trigonal PbSi2CGe2 (P3m1), (11-20)-plane biaxial strain: +3%; GGA-PBEsol; mean atomic volume: 21.2 A^3/atom
hexagonal TaNiAs (P63/mmc); HSE12s; mean atomic volume: 14.2 A^3/atom
orthorhombic SrGa2Al4 (Cmmm); TM; mean atomic volume: 19.2 A^3/atom
orthorhombic Y3Lu3Al2O2 (Fmmm); HSE; mean atomic volume: 20.3 A^3/atom
monoclinic IST (In3SbTe2) (C2/m); r²SCAN; mean atomic volume: 29.4 A^3/atom
trigonal Li2H6PtO6 (P-3), (0001)-plane biaxial strain: -2.25%; BEEF-vdW; mean atomic volume: 7.9 A^3/atom
trigonal CuAl5 (P-3m1); HSE; mean atomic volume: 15.5 A^3/atom
orthorhombic ordered PbSe0.5Te0.5 (Pmm2), +2.4% [010] uniaxial strain; HISS; mean atomic volume: 32.9 A^3/atom
orthorhombic HfRhNiCu (Pmmm), (001)-plane biaxial strain: +0.8%; HSE; mean atomic volume: 14.0 A^3/atom
Ag (Fm-3m), +0.75% biaxial strain in the (110) plane; r²SCAN; mean atomic volume: 17.4 A^3/atom [experiment: unstrained Ag (Fm-3m): volume 17.06 Å³/atom (diffraction)]
rhombohedral ordered Cd0.75Mg0.25S0.75Se0.25 (R3m); LDA; mean atomic volume: 24.2 A^3/atom
WAl5 (R-3c); EAM (force field); mean atomic volume: 16.9 A^3/atom
β-hafnium molybdate, -3% [100] uniaxial strain; PET-OMat-S (machine-learned potential); mean atomic volume: 13.4 A^3/atom
monoclinic Mg2BeHg3Se3Te3 (Cm); HISS; mean atomic volume: 28.6 A^3/atom
HfVSe2Te2 (P-6m2); rVV10; mean atomic volume: 25.9 A^3/atom
orthorhombic potassium niobium oxide, (010)-plane biaxial strain: -1.6%; PET-OMat-S+D3(BJ) (machine-learned potential); mean atomic volume: 13.1 A^3/atom [experiment: unstrained KNbO3 (Amm2): volume 12.94 Å³/atom (diffraction)]